1. Ru-Ni-Ag-Al compound RuNiAgAl2 (space group I4mm, no. 107), +0.75% (001) biaxial strain: HSE DOS within ~0.2 eV of EF 0.247 states/eV per atom
2. GaInS2Te (space group Cc, no. 9): r2SCAN+D3(BJ) formation energy per atom -0.66 eV per atom
3. AgCaSCl (space group R-3m, no. 166): rVV10 volume per atom 23.4 A^3/atom
4. aluminum vanadium oxide (AlVO4) (space group F-43m, no. 216), -2% (001) biaxial strain: GGA-PBEsol (remark: without LO-TO splitting) highest Γ-point phonon frequency 1030 cm-1
5. 2H-WSe2, +0.75% (0001) biaxial strain: HSE06+D3(BJ) computed electronic band gap 1.47 eV [measured: unstrained WSe2 (2H, P63/mmc): band gap = 1.2 eV (bulk, indirect)]
6. cubic HgTe (space group F-43m, no. 216), under uniaxial strain of +3% in the [111] direction: r²SCAN volume per atom 36.1 A^3/atom [measured: unstrained HgTe (F-43m): volume = 33.50 Å³/atom (diffraction)]
7. Sc2Sn (space group P63/mmc): SevenNet-l3i5 (machine-learned potential) formation energy per atom -0.60 eV per atom
8. orthorhombic NiSi (space group Pnma, no. 62), under uniaxial strain of -2% in the [001] direction: BEEF-vdW DOS within ~0.2 eV of EF 0.269 states/eV per atom, E(ε) − E(0) 1.638 meV per atom, uniaxial normal stress (compression negative) -2.086 GPa
9. CdSrAsI (space group R-3m, no. 166): rVV10 directionally averaged hole effective mass (harmonic mean) 0.264 mₑ, GH 13.72 GPa, modulus of elasticity (Hill average) 35.09 GPa, elastic modulus C11 56.78 GPa, elastic modulus C12 19.49 GPa
10. bismuth selenide (Bi2Se3) (space group R-3c, no. 167): HSE computed lowest direct bandgap 1.441 eV [measured: Bi2Se3 (tetradymite, R-3m): band gap = 0.27 eV (298 K)]
11. Sc-Hf-Cu compound Sc3HfCu2 (space group P4/mmm, no. 123): GGA-PBEsol computed electronic band gap 0.00 eV
12. Sr2CP2ClBr (space group Cm, no. 8): GGA-PBEsol (remark: without LO-TO splitting) highest Γ-point phonon frequency 1281 cm-1
13. N (space group P63/mmc), +1.5% uniaxial strain along [11-20]: BEEF-vdW lowest zone-centre optic mode frequency (negative when imaginary) -50.58 cm-1
14. chalcopyrite MgSiP2 (space group I-42d), on the lattice of CdSiP2: GGA-PBEsol (remark: without LO-TO splitting) highest Γ-point phonon frequency 468 cm-1
15. GeSi5C5Sn (space group P3m1), at 20 GPa: GFN1-xTB (tight binding) (remark: without LO-TO splitting) highest Γ-point phonon frequency 949 cm-1
16. strontium lead oxide (Sr2PbO4) (space group Pbam, no. 55): LDA (remark: doubtful: it includes the strain energy of another functional's geometry) formation energy per atom -2.50 eV per atom [measured: formation enthalpy = -1565 kJ/mol, or -2.317 eV/atom (powder, 298.15 K, isoperibol solution calorimetry in 6M HCl)]